Simulation summary

SnHfSr2S6 in P-3m1
functional: DFT-PBE
calculated energy gap: 0.7 eV

BaSrZrSnO6 in F-43m
functional: DFT-PBE
calculated energy gap: 4.1 eV

CoSbS in P213, -2.4% biaxial strain in the (001) plane, other dimensions held
functional: DFT-PBEsol
calculated energy gap: 0.5 eV
experimental value: CoSbS (Pbca): band gap = 0.69 eV (undoped, from high-temperature resistivity, Arrhenius fit of resistivity)

Bi2InSbTe6 in R3m
functional: rVV10
remark: doubtful: so small a gap may close between the k-points
calculated energy gap: 0.0 eV

LaBa2SbO6 in R-3, +1% biaxial strain in the (0001) plane
functional: PBE0@PBE
calculated energy gap: 6.2 eV

ordered Cd0.5Zn0.5O in Cm, started as Cm (form 1)
functional: DFT-HSE06
calculated energy gap: 1.6 eV

Li2GaAlO4 in C2/m, +1.5% biaxial strain in the (010) plane
functional: HSE06@PBE
calculated energy gap: 6.3 eV

SiSbAsO7 in P6_3, at 5 GPa
functional: HSE06@PBE
calculated energy gap: 4.0 eV

anatase-type ZrO2 in I4_1/amd
functional: rSCAN
calculated energy gap: 4.5 eV
experimental value: ZrO2 (P21/c): band gap = 5.5 eV

NiPt2Co in Pmmm, -4.5% biaxial strain in the (001) plane
functional: DFT-PBEsol
calculated energy gap: 0.0 eV

AlGaSc2O6 in R3
functional: DFT-HSE06
calculated energy gap: 6.2 eV

ordered Mg0.5Cd0.5S in R-3m, -2.4% uniaxial strain along [11-20], other dimensions held
functional: HSE06@PBE
calculated energy gap: 2.3 eV

AlGa3In4N8 in Pm
functional: HSE06@PBE
calculated energy gap: 1.4 eV

ZrSiC2 in R3m
functional: GW (G₀W₀@PBE)
calculated energy gap: 1.4 eV

MoHfLi2O6 in R3
functional: GW (G₀W₀@PBE)
calculated energy gap: 4.9 eV

ZrGeSb in P4/nmm, +1.5% shear strain between [100] and [001]
functional: DFT-PBEsol
calculated energy gap: 0.0 eV